B1 ZrN by PET-OMat-S (machine-learned potential) → atomic volume 12 Å^3/atom; vs experiment: volume = 11.99 Å³/atom (diffraction)
orthorhombic CaSe2 (Cmcm) by SevenNet-l3i5 (machine-learned potential) → atomic volume 27 Å^3/atom
monoclinic Ag2BiSbSe4 (P2/m) by SCAN0 → atomic volume 24 Å^3/atom
cubic LiZnGe (F-43m) by rev-vdW-DF2 → atomic volume 17 Å^3/atom; vs experiment: LiZnGe (P-6m2): volume = 16.49 Å³/atom (diffraction)